Simulation summary

[PBEsol] CoPt (P-3m1): magnetic moment = 1.0 μB per atom; vs experimental value: CoPt (L1_0, P4/mmm): saturation moment per atom 0.95 μB (sample only partially ordered, neutron diffraction)
[r2SCAN+rVV10] Rb3TaTe4 (I-43m), +2.4% biaxial strain in the (001) plane: hole mass (harmonic mean over directions) = 0.909 m_e
[HSEsol] Fe3CoMn2 intermetallic (C2/m), under biaxial strain of +1.6% in the (001) plane: density of states within about 0.2 eV of the Fermi level = 0.393 states/eV per atom, spin polarisation near the Fermi level = -47.65 %, largest spin moment on one atom = 3.560 μB
[SCAN+rVV10] AuS2Br (C222_1): volume = 26 Å³ per atom
[PBEsol] SnGe5SeTe5 (Cm), +1.5% uniaxial deformation along [001]: energy relative to the unstrained cell = 1.157 meV/atom, uniaxial stress, positive in tension = 0.966 GPa
[HSE06+D3] krypton (Kr) (Im-3m): calculated band gap = 8.6 eV; vs experimental value: Kr (solid, Fm-3m): band gap 11.61 eV
[PBEsol] B2 NiMn (Pm-3m): density of states within about 0.2 eV of the Fermi level = 0.765 states/eV per atom, mean Fermi velocity = 3.305 10⁵ m/s, spin polarisation near the Fermi level = -66.33 %, largest spin moment on one atom = 3.342 μB
[rMGGAC] Ca2MnI6 (calcium manganese iodide) (P-31m), at 1 GPa: magnetic moment = 0.6 μB per atom
[HSE06] Ru4Pd5 intermetallic (I4/mmm) (remark: without LO-TO splitting): highest zone-center phonon = 296 cm⁻¹
[MACE-MPA-0 (machine-learned potential)] silicon(IV) oxide (SiO2) (Ama2): volume = 16 Å³ per atom; vs experimental value: SiO2 (P3121): volume 12.58 Å³/atom (diffraction)
[PET-OMAD-S+D3(BJ) (machine-learned potential)] Sc6InBAl4N12 (Cm): formation energy = -1.4 eV per atom
[r2SCAN] MgGeN2 (R-3m): formation energy = -0.5 eV per atom
[GFN1-xTB (tight binding)] CV2 (Pbcn): volume = 11 Å³ per atom; vs experimental value: volume 10.99 Å³/atom (diffraction)
[PET-OMat-S (machine-learned potential)] Re3Co intermetallic (P6_3/mmc): volume = 14 Å³ per atom
[rev-vdW-DF2] NbSn2S6 (P-31m): volume = 22 Å³ per atom
[r2SCAN] Pd2Zn3 intermetallic (P-3m1), under biaxial strain of +3% in the (0001) plane: lattice constant a = 4.350 Å, lattice constant c = 5.054 Å, density = 8.198 g/cm³, mean distance to the nearest neighbour = 2.529 Å, shortest distance from Zn to its first shell of neighbours = 2.504 Å, longest distance from Zn to its first shell of neighbours = 3.072 Å
[rev-vdW-DF2] CdSn2O2I2 (C2/m): formation energy = -1.2 eV per atom
[optB88-vdW] CuWS4 (copper tungsten sulfide) (P2/c), at 2 GPa: density of states within about 0.4 eV of the Fermi level = 0.490 states/eV per atom
[PBEsol] ordered Ga0.2Al0.8As (I-4m2) (remark: without LO-TO splitting): highest zone-center phonon = 386 cm⁻¹
[HSE06] LaHfBiO6 (lanthanum hafnium bismuth oxide) (P312): calculated band gap = 3.6 eV
[PET-OMat-S+D3(BJ) (machine-learned potential)] C6H14O5 (C2), at 1.5 GPa (remark: without LO-TO splitting): highest zone-center phonon = 3156 cm⁻¹
[HSE06] CsSrP (cesium strontium phosphide) (P4/nmm): density = 3.559 g/cm³, mean distance to the nearest neighbour = 3.223 Å, lattice constant a = 5.382 Å, lattice constant c = 8.101 Å, mean distance from the Sr site to its 4 nearest neighbours = 3.061 Å
[PBEsol] ordered Ba0.5Ca1.5SnSb2 (C2), at 2 GPa: density of states within about 0.2 eV of the Fermi level = 0.377 states/eV per atom
[AM05] lead disulfide (PbS2) (P4/nmm): density of states within about 0.2 eV of the Fermi level = 0.610 states/eV per atom
[rev-vdW-DF2] RuNi3Al4 intermetallic (P4/mmm): calculated band gap = 0.0 eV
[HSE06] ordered PbSe0.75Te0.25 (P4mm): calculated band gap = 0.6 eV
[LDA] PdO2F5 (P1), -2.4% uniaxial deformation along [001]: density of states within about 0.2 eV of the Fermi level = 0.613 states/eV per atom
[rVV10] VCdBr4 (vanadium cadmium bromide) (C2/m), parallel spin alignment: lattice constant a = 13.97 Å, lattice constant b = 3.937 Å, lattice constant c = 6.922 Å, density = 4.834 g/cm³, mean distance to the nearest neighbour = 2.689 Å
[r2SCAN] IrPtCo6Si4 (iridium platinum cobalt silicide) (Pm): density of states within about 0.4 eV of the Fermi level = 0.545 states/eV per atom, spin polarisation near the Fermi level = -33.05 %, largest spin moment on one atom = 1.255 μB
[PBEsol] ordered In0.625Ga0.375Sb (C2/m): density of states within about 0.4 eV of the Fermi level = 0.564 states/eV per atom
[WC] AmO2 (I41/amd) (remark: doubtful: it includes the strain energy of another functional's geometry): energy relative to the fluorite structure = 170.3 meV/atom
[HISS] SrCaIrPtSn4 (Amm2), under biaxial strain of -0.5% in the (001) plane: density of states within about 0.2 eV of the Fermi level = 0.282 states/eV per atom, energy relative to the unstrained cell = 0.725 meV/atom, mean in-plane stress, positive in tension = -1.058 GPa